Simulation summary

crystal, space group, case, method, remark, volume [Å³ per atom], experiment
ZrNi5, Cmmm, -, PET-OMAD-S (machine-learned potential), -, 12, -
Na2Al2S3Te, C2, -, MACE-MPA-0 (machine-learned potential), -, 25, -
Cd2MgS3, P63mc, -, r2SCAN, -, 24, -
Nb4V2C3, P31m, -, SevenNet-l3i5 (machine-learned potential), -, 13, -
SrAg2S2, I4/mmm, -, PET-OMAD-S+D3(BJ) (machine-learned potential), -, 19, -
Ti4RuPd, P4/mmm, -1% biaxial strain in the (001) plane, PBEsol, -, 15, -
Ba2CdAl2O6, C2/m, -, HISS, -, 16, -
chalcopyrite AuInTe2, -, -, HSE06, -, 33, -
AuPt3, I4/mmm, -, EAM (force field), -, 15, -
Cd3Hg2S5, R3m, -, MS0, -, 26, -
Zn3Hg3SeTe5, Pmm2, -, r2SCAN, -, 31, -
Ag2PbSnS2Se2, C2, -, r2SCAN, -, 26, -
NaMgAs, P-6m2, -, PBEsol, -, 26, NaMgAs (P4/nmm): volume 23.18 Å³/atom (diffraction)
CaPtAs, P-6m2, -, PBEsol, -, 21, -
Lu2Ga2P2SbAs, P2, -, PBEsol, -, 22, -
Zn5STe4, Imm2, -, PBEsol, -, 26, -
Mg5Y, P4/mmm, -, MACE-MPA-0 (machine-learned potential), -, 24, -
Li2CuVS3Se, Cm, -, r2SCAN, -, 24, -
NaRb4NBr2, R-3m, -, MACE-MPA-0 (machine-learned potential), doubtful: it relaxed to a cell whose proportions differ from the given one's by over 8%, 37, -
YPdAgGe2, I-4m2, -, r2SCAN+SOC, -, 19, -
Y2AlSi2, Immm, -, r2SCAN, -, 20, volume 20.17 Å³/atom (diffraction)
FeCu4S4, I-42m, at 4.5 GPa, WC, -, 16, -
BVO4, I-4, -, HSE06, -, 15, -
NiPdZn2As2, P-4m2, uniaxially strained by +0.75% along [100], PBEsol, -, 16, -